First-principles data

MoAlGe (space group #153) (+1.2% (0001) biaxial strain) was studied in PBEsol, where its strain perpendicular to the (0001) plane equals -0.506 %. LaLuY$_{2}$O$_{6}$ (space group #156) (under biaxial strain of -2.25% in the (0001) plane, other dimensions fixed) was studied in PW91 (remark: doubtful: it includes the strain energy of another functional's geometry), where its strain energy per atom equals 25.23 meV/atom. Within PBEsol, In2Al3N5 (space group R3m) is found to have a hole eff. mass (directional harmonic avg.) of 0.542 m₀. W6Ir5Pt (space group Pmm2) (at 10 GPa) was studied in r2SCAN, where its DOS within ~0.4 eV of E$_{F}$ equals 0.524 states/eV per atom. EuTiO3 (space group I4/mcm) (-1.2% biaxial strain in the (001) plane) was studied in LDA, where its lattice parameter a equals 5.304 Å, its length of lattice vector c equals 7.849 Å, its crystallographic density D$_{x}$ equals 7.455 g/cm³, its mean nearest-neighbour (NN) spacing equals 2.034 Å, its shortest O–neighbor distance in the first coordination shell equals 1.921 Å and its maximum first-shell O–neighbour separation r$_{max}$ equals 1.962 Å. As measured, unstrained EuTiO3 (perovskite type, Pm-3m) has a density of 6.952 g/cm³ (X-ray cell volume). As measured, unstrained EuTiO3 (tetragonal perovskite, I4/mcm) has a = 5.519, c = 7.816 Å (100 K, high-resolution powder x-ray diffraction). Within PBE0, 2H-plumbous iodide (space group #164) (+1.5% (0001) biaxial strain) is found to have a calculated band gap of 3.52 eV. Experimentally, unstrained PbI2 (hexagonal, P-3m1) has a band gap of 2.3 eV (300 K, direct). Within PBEsol, Sc$_{4}$AlGaN$_{6}$ (space group #129) (-0.75% (100) biaxial strain) is found to have a length of lattice vector c of 25.94 Å, a crystallographic density D$_{x}$ of 4.785 g/cm³, a mean nearest-neighbour (NN) spacing of 2.108 Å, a shortest Sc–neighbor distance in the first coordination shell of 2.096 Å, a maximum first-shell Sc–neighbour separation r$_{max}$ of 2.288 Å and a strain perpendicular to the (100) plane of 0.360 %. HgZnS$_{2}$ (space group #186) (uniaxial ε_[1$\bar{1}$00] = +2.25%, ε$_{⊥}$ = 0) was studied in Stillinger-Weber (force field), where its strain energy per atom equals 4.530 meV/atom and its uniaxial normal stress (compression negative) equals 2.856 GPa. Within PBEsol, MgHgSeTe (space group #160) (uniaxial ε_[1$\bar{1}$00] = -4.5%, ε$_{⊥}$ = 0) is found to have a lowest Γ-point phonon frequency excluding acoustic modes (imaginary reported as negative) of 22.91 cm⁻¹. Fe$_{3}$CoS$_{2}$Se$_{2}$ (space group #6) was studied in PET-OMat-S (machine-learned potential), where its volume per atom equals 13.5 Å³/atom. Na$_{2}$H$_{2}$SbI (space group #6) was studied in PBE, where its volume per atom equals 23.9 Å³/atom. AgI (silver monoiodide) (space group #225) was studied in PBEsol, where its G$_{H}$ equals 14.01 GPa, its Hill Young's modulus E$_{H}$ equals 38.24 GPa, its single-crystal elastic constant C11 equals 74.11 GPa, its single-crystal elastic constant C12 equals 33.54 GPa and its single-crystal elastic constant C44 equals 10.90 GPa. Experiment gives AgI (β, P63mc) a shear modulus of 4.4 GPa and a Young's modulus of 12 GPa. Within rev-vdW-DF2, a two-dimensional crystal of SnGeSb$_{4}$Te$_{8}$ (uniaxial strain of +2% parallel to the shortest primitive vector) is found to have a calculated smallest direct gap of 0.819 eV. Hg2STe (space group R3m) (+1.5% uniaxial strain along [11-20]) was studied in Stillinger-Weber (force field), where its strain energy per atom equals 0.850 meV/atom and its uniaxial normal stress (compression negative) equals 0.655 GPa. ZrNbCN (space group P4/mmm) (-0.5% uniaxial strain along [001]) was studied in r2SCAN, where its volume per atom equals 11.7 Å³/atom. Rb$_{2}$CrVF$_{10}$ (space group #26) was studied in PBE+U, where its formation energy per atom equals -3.03 eV/atom. Within PBE, rhombohedral bismuth iron oxide (space group #161) (under an applied pressure of 20 GPa) is found to have a total magnetic moment per atom of 0.00 μB/atom. As measured, BiFeO3 (perovskite) has a saturation moment per atom of 0.01 μB (in a saturating field, 5 K, weak ferromagnetism of canted antiferromagnet, epitaxial film, SQUID magnetometry). NiCu$_{9}$ (space group #187) (-1% uniaxial strain parallel to [11$\bar{2}$0]) was studied in PBEsol, where its volume per atom equals 11.2 Å³/atom. Within PBEsol, orthorhombic PtRuRe₂Si₂ (space group Pmn2₁) (biaxially strained by +1.6% in the (010) plane, cell otherwise fixed) is found to have a DOS within ~0.4 eV of E$_{F}$ of 0.596 states/eV per atom. Au (gold) (space group #229) was studied in PBE, where its crystallographic density D$_{x}$ equals 18.16 g/cm³, its mean nearest-neighbour (NN) spacing equals 2.860 Å, its lattice parameter a equals 3.302 Å and its average Au-site bond length (8 nearest neighbors) equals 2.860 Å. In experiments on Au (fc cubic, Fm-3m), the density is 19.3 g/cm³ (293 K). GeFe$_{2}$O$_{4}$ (space group #227) (+2.4% (110) biaxial strain) was studied in PW91, where its total magnetic moment per atom equals 1.14 μB/atom. Within PBEsol+D3(BJ), C (space group Fd-3m) is found to have a volume per atom of 5.6 Å³/atom. In experiments on it, the volume is 5.67 Å³/atom (283 K, diffraction). A sheet of HfSSe was studied in rSCAN (remark: doubtful), where its electron affinity equals 5.01 eV. Ca$_{3}$CTe (space group #221) was studied in RPBE (remark: doubtful), where its isotropic aggregate V$_{P}$ equals 5.389 km s⁻¹, its transverse elastic wave velocity in the polycrystal equals 3.413 km s⁻¹ and its elastic Debye temperature θ$_{D}$ equals 375.6 K. Fe$_{3}$Pd (space group #221) was studied in MS2 (remark: not the ground state), where its calculated band gap equals 0.00 eV. Ga$_{2}$AlN$_{3}$ (space group #186) was studied in HSE03, where its calculated smallest direct gap equals 3.806 eV. Measurements on Ga2AlN3 (alloy, P63mc) find a band gap of 4.09 eV (film, photoluminescence peak). Within GFN1-xTB (tight binding), Sn$_{2}$Si$_{3}$Ge$_{5}$ (space group #8) (+2.4% (100) biaxial strain) is found to have a strain energy per atom of 11.22 meV/atom and an average in-plane stress (tensile positive) of 2.885 GPa. Within PBEsol, Ti$_{3}$NbCo$_{8}$ (space group #160) (under biaxial strain of +3% in the (11$\bar{2}$0) plane, other dimensions fixed) is found to have a mean nearest-neighbour (NN) spacing of 2.475 Å, a shortest Nb–neighbor distance in the first coordination shell of 2.730 Å and a maximum first-shell Nb–neighbour separation r$_{max}$ of 2.968 Å. Within PBEsol, ScZnAlO$_{4}$ (space group #160) is found to have a single-crystal elastic constant C33 of 275.0 GPa and a single-crystal elastic constant C44 of 52.31 GPa. Within PET-OMat-S (machine-learned potential), Fe$_{3}$Ni$_{3}$C$_{2}$ (space group #5) (-3% uniaxial strain parallel to [001]) is found to have a volume per atom of 9.8 Å³/atom. L12 Pt$_{3}$Ga was studied in PBE, where its formation energy per atom equals -0.44 eV/atom. Experimentally, Pt3Ga (Pm-3m) has a formation enthalpy of -165 kJ/mol (powder, direct synthesis calorimetry at 1373 K). Within LDA, 1T-VTe2 (space group P-3m1) is found to have a volume per atom of 23.7 Å³/atom. Measurements on VTe2 (C2/m) find a volume of 24.47 Å³/atom (diffraction).